formula; space group; theory; atomic volume [Å³ per atom]; observed
BaScGeSi; Amm2; DFT (PBE); 27.1; -
monoclinic SnSi2O6; C2; DFT (PBEsol); 14.2; -
orthorhombic K3TaNb2O9; Amm2; MACE-MPA-0+D3(BJ) (machine-learned potential); 13.2; -
Sc3AlIn2N6; C2/m; vdW-DF2; 12.3; -
monoclinic Al6P2SbAs3; Cm; r2SCAN meta-GGA; 23.0; -
monoclinic YAlSc4N6; Cm; r2SCAN meta-GGA; 11.5; -
monoclinic YScIn2N4; Cm; SevenNet-0 (machine-learned potential); 13.1; -
cubic CdCo2O4; Fd-3m; PET-OMat-S (machine-learned potential); 10.7; -
B2 RhAl; Pm-3m; DFT (PBE); 13.5; -
TiGeSi; C2/c; DFT (PBEsol); 14.7; -
monoclinic ordered PdSi0.25Ge0.75; P21/m; PET-OMat-S (machine-learned potential); 16.2; -
cubic Cs2GeI6; Fm-3m; DFT (PBEsol); 40.3; -
orthorhombic ordered In0.25Ga0.75Sb; Pmm2; MACE-MPA-0 (machine-learned potential); 31.3; -
R8 Ge; -; GFN1-xTB (tight binding); 22.4; Ge (Fd-3m): volume 22.64 Å³/atom (298 K, diffraction)
orthorhombic ordered Zr0.5Ti0.5O2; Pmn21; SevenNet-0 (machine-learned potential); 19.6; -
CuPt-ordered InGaP2; R3m; DFT (PBE); 23.6; -